CaZnAsBr (space group R3m, no. 160) / MACE-MPA-0 (machine-learned potential) (remark: doubtful: it relaxed to a cell whose proportions differ from the given one's by over 8%) / formation energy -0.65 eV per atom
Pb2Ge2Se3Te3 (space group Cm, no. 8) / LDA / shortest bond length from Te to its first coordination sphere 2.749 angstrom / longest Te bond length in the first coordination shell 3.244 angstrom
In2GaSb3 (space group P-3m1, no. 164) / PBE / density of states within about 0.2 eV of the Fermi energy 0.621 states/eV per atom
Ba2TiSnO6 (space group Fm-3m), at 6 GPa / r2SCAN / theoretical bandgap energy 3.58 eV
MgAg (space group Pm-3m, no. 221), in the YAg lattice / WC / density of states within about 0.2 eV of the Fermi energy 0.342 states/eV per atom / average Fermi velocity 12.65 10⁵ m/s
filled skutterudite LaRu4P12, under biaxial strain of -1.6% in the (111) plane / PBEsol / density of states within about 0.4 eV of the Fermi energy 0.197 states/eV per atom / E_strain 9.071 meV per atom / average in-plane normal stress (+ tensile, − compressive) -6.037 GPa
rock-salt CdS (space group Fm-3m), +4.5% biaxial strain in the (001) plane / WC (remark: without LO-TO splitting) / maximum zone-center phonon frequency (no LO-TO splitting) 215 cm-1; vs observed: CdS (F-43m): highest zone-centre phonon 246 cm⁻¹ (film, 4.1 nm, 100 K, in situ resonant Raman)
Cu2InAlTe4 (space group I-4, no. 82) / PBEsol / volume per atom 28.4 Å3/atom
GaAl2P2As (space group Imm2) / PBEsol (remark: without LO-TO splitting) / maximum zone-center phonon frequency (no LO-TO splitting) 433 cm-1
HfSiC2 (space group P3m1, no. 156) / PBEsol / theoretical bandgap energy 1.00 eV
Y4PTe3 (space group Pm-3m) / PET-MAD-S 1.6 (machine-learned potential) (remark: without LO-TO splitting) / maximum zone-center phonon frequency (no LO-TO splitting) 188 cm-1
Rb2Mg2SbBi (space group P4mm), on the lattice of K2Mg2SbBi / HSE06@PBE / theoretical bandgap energy 1.48 eV
Li2CdSi (space group P-6m2, no. 187) / PBEsol / density of states within about 0.2 eV of the Fermi energy 0.474 states/eV per atom / average Fermi velocity 8.005 10⁵ m/s
Hf5C3Sn2 (space group C2/m), at 3 GPa / LDA / density of states within about 0.2 eV of the Fermi energy 0.247 states/eV per atom
Ge3Si (space group C2/m, no. 12), under biaxial strain of -3% in the (001) plane / Tersoff (force field) / volume per atom 21.0 Å3/atom
niobium diselenide, nanosheet, in-plane uniaxial ε = +1.2%, ⊥ shortest lattice translation / GFN1-xTB (tight binding) / density of states within about 0.2 eV of the Fermi energy 1.160 states/eV per atom / E_strain -20.16 meV per atom / σ2D (uniaxial, tensile positive) -1.276 N/m
W2Se3S, nanosheet, +3% uniaxial strain along the shortest lattice vector, other dimensions fixed / PBE / CBM depth below vacuum 3.86 eV
BeCd3S2Se2 (space group P3m1, no. 156) / PBEsol / directionally averaged hole effective mass (harmonic mean) 0.332 m_0 / isotropic shear modulus μ (Hill approximation) 18.04 GPa / Young's modulus E in the Hill approximation 49.19 GPa / single-crystal elastic constant C11 77.65 GPa / single-crystal elastic constant C12 45.51 GPa
CdFeTi2O6 (space group Pmc2_1, no. 26) / PBE+U / formation energy -2.64 eV per atom
Ti3ZrO8 (space group P-4m2, no. 115) / LDA / electron effective mass 0.73 m_0
Pb2LaNbO6 (space group Fm-3m, no. 225) / LDA / directionally averaged hole effective mass (harmonic mean) 0.545 m_0
Ag3Al5 (space group P4/mmm), +3% biaxial strain in the (001) plane, other dimensions held / PET-OMAD-S (machine-learned potential) / E_strain 17.52 meV per atom / average in-plane normal stress (+ tensile, − compressive) 5.460 GPa
MoSeTe (space group P-6m2, no. 187), under biaxial strain of -3% in the (0001) plane / LDA (VWN) / theoretical bandgap energy 0.33 eV
CaCuSe2 (space group P4/mmm) / WC (remark: doubtful) / density of states within about 0.2 eV of the Fermi energy 0.368 states/eV per atom / average Fermi velocity 5.856 10⁵ m/s
Ca4GeN4 (space group P2_1/c, no. 14), +3% (010) biaxial strain, out-of-plane dimension fixed / PBEsol / E_strain 17.23 meV per atom / average in-plane normal stress (+ tensile, − compressive) 5.653 GPa
VPtSi (space group F-43m, no. 216) / PET-OMat-S (machine-learned potential) (remark: without LO-TO splitting) / maximum zone-center phonon frequency (no LO-TO splitting) 278 cm-1
cubic barium tin oxide, ε = +1% along [001], all other strain components zero / PBEsol (remark: doubtful) / directionally averaged hole effective mass (harmonic mean) 0.976 m_0
Zr3Ni3Sb4 (space group I-43d) / PBE / maximum site-projected spin moment 0.000 Bohr magnetons
In5P3Sb2 (space group Cm), +3.6% biaxial strain in the (001) plane, other dimensions held / r²SCAN+rVV10 / E_strain 28.75 meV per atom / average in-plane normal stress (+ tensile, − compressive) 4.105 GPa
CdI2-type tin(IV) selenide, uniaxial strain ∥ [1-100]: +1% / r²SCAN+rVV10 / theoretical bandgap energy 0.84 eV; vs observed: unstrained SnSe2 (P-3m1): band gap 1.0 eV
In2ScAlN4 (space group Cm), +2% uniaxial strain along [100], other dimensions held / WC / theoretical direct band gap 1.309 eV
SnGe3S2Se2 (space group Pm), +2.4% uniaxial strain along [010] / GW (G₀W₀@PBE) / theoretical direct band gap 1.197 eV